Simulation summary

Q: What does SevenNet-l3i5+D3(BJ) (machine-learned potential) give for rhombohedral YSc2In2N5 (R3m) (ε_[1-100] = +0.75%, uniaxial)?
A: The average volume per atom is 12.6 Å3/atom.

Q: What does DFT-r2SCAN give for tetragonal Ta5Ge3 (I4/mcm) (under biaxial strain of -1% in the (001) plane)?
A: The average volume per atom is 16.3 Å3/atom.

Q: What does DFT-PBE give for rhombohedral BiFeO3 (R3c)?
A: The average volume per atom is 12.8 Å3/atom.
Experimentally, BiFeO3 (R3c) has a volume of 12.46 Å³/atom (298 K, diffraction).

Q: What does DFT-PBEsol give for tetragonal Cd4ZnSe5 (I-4m2)?
A: The average volume per atom is 27.0 Å3/atom.

Q: What does DFT-PBEsol give for GeSiO4 (P63)?
A: The average volume per atom is 16.2 Å3/atom.

Q: What does DFT-PBEsol give for cubic Cd2SeTe (F-43m)?
A: The average volume per atom is 31.2 Å3/atom.

Task: estimate the EAM (force field) result for Ni3Cu5 (Cm).
Answer: average volume per atom 11.6 Å3/atom

Q: What does DFT-PBEsol give for Co8GeN (P-42m)?
A: The average volume per atom is 11.5 Å3/atom.

Task: estimate the revPBE result for NbHf2C2N (P3m1).
Answer: average volume per atom 12.0 Å3/atom

Task: estimate the PBE+D3(BJ) result for Ca4AsI5 (I4/mmm).
Answer: average volume per atom 39.0 Å3/atom

Task: estimate the rev-vdW-DF2 result for monoclinic ZrH4 (C2/c).
Answer: average volume per atom 97.0 Å3/atom

Q: What does DFT-PBEsol give for monoclinic RbK5Cl6 (C2/m) (under biaxial strain of +2.25% in the (100) plane)?
A: The average volume per atom is 31.9 Å3/atom.

Q: What does DFT-PBE give for cubic NaH (Fm-3m)?
A: The average volume per atom is 14.3 Å3/atom.
Experimentally, it has a volume of 14.53 Å³/atom (diffraction).

Q: What does PET-MAD-S 1.6 (machine-learned potential) give for rhombohedral MgTiNi2Bi2 (R3m)?
A: The average volume per atom is 19.0 Å3/atom.

Task: estimate the PET-OMat-S (machine-learned potential) result for tetragonal La3In4Cl (I4/mcm) (under biaxial strain of -3% in the (100) plane).
Answer: average volume per atom 27.3 Å3/atom

Task: estimate the DFT-PBE result for rhombohedral Li2TaNbO6 (R-3) (ε_[1-100] = -1.5%, uniaxial).
Answer: average volume per atom 10.8 Å3/atom

Task: estimate the DFT (LDA) result for cubic TaTe2 (Pa-3).
Answer: average volume per atom 25.5 Å3/atom
In experiments on TaTe2 (C2/m), the volume is 26.32 Å³/atom (diffraction).

Q: What does PBE+D3(BJ) give for trigonal PtTe2 (P-3m1)?
A: The average volume per atom is 24.1 Å3/atom.
Measurements on it find a volume of 24.43 Å³/atom (diffraction).

Q: What does DFT-PBEsol give for PdSn (Pnma) (-0.5% biaxial strain in the (010) plane)?
A: The average volume per atom is 18.9 Å3/atom.
In the lab, unstrained PdSn (Pnma) shows a volume of 18.74 Å³/atom (diffraction).

Task: estimate the DFT-PBE result for rhombohedral BiRuO3 (R3c).
Answer: average volume per atom 12.3 Å3/atom

Task: estimate the DFT-PBE result for Cs2IBr (Fm-3m) (-1.6% biaxial strain in the (001) plane).
Answer: average volume per atom 46.4 Å3/atom

Task: estimate the DFT-r2SCAN result for δ-AuSn (P63/mmc) (-1% uniaxial strain along [11-20]).
Answer: average volume per atom 23.0 Å3/atom
In experiments on unstrained AuSn (P63/mmc), the volume is 22.35 Å³/atom (diffraction).

Task: estimate the DFT-PBEsol result for trigonal Nb4V2C3N3 (P3m1) (under biaxial strain of +1% in the (11-20) plane).
Answer: average volume per atom 10.2 Å3/atom

Q: What does DFT-PBE give for trigonal B2NP (P3m1)?
A: The average volume per atom is 8.9 Å3/atom.

Task: estimate the PET-MAD-S 1.6 (machine-learned potential) result for Ge3Si7 (Cm) (-1% biaxial strain in the (100) plane).
Answer: average volume per atom 20.6 Å3/atom

Task: estimate the PBE+D3(BJ) result for rhombohedral CdSiN2 (R3m).
Answer: average volume per atom 12.2 Å3/atom

Task: estimate the PET-OMAD-S (machine-learned potential) result for hexagonal La2Sc2Si3 (P-6m2).
Answer: average volume per atom 28.0 Å3/atom

Task: estimate the MACE-MPA-0 (machine-learned potential) result for trigonal InAlN2 (P3m1) (ε_[0001] = -1.5%, uniaxial).
Answer: average volume per atom 13.1 Å3/atom

Q: What does rigid-ion Morse (force field) give for Li2O (Fm-3m) (+2.4% biaxial strain in the (110) plane)?
A: The average volume per atom is 8.5 Å3/atom.
In experiments on unstrained Li2O (Fm-3m), the volume is 8.19 Å³/atom (diffraction).

Q: What does DFT-PBEsol give for monoclinic Sn5Ge7 (C2) (under biaxial strain of -1.5% in the (010) plane)?
A: The average volume per atom is 23.7 Å3/atom.

Task: estimate the PET-MAD-S 1.6 (machine-learned potential) result for ThPb (R-3m).
Answer: average volume per atom 30.6 Å3/atom
In experiments on ThPb (I41/amd), the volume is 29.15 Å³/atom (diffraction).

Task: estimate the PET-MAD-S 1.6 (machine-learned potential) result for orthorhombic ZnSiN2 (Pna21) (+2% biaxial strain in the (010) plane).
Answer: average volume per atom 10.6 Å3/atom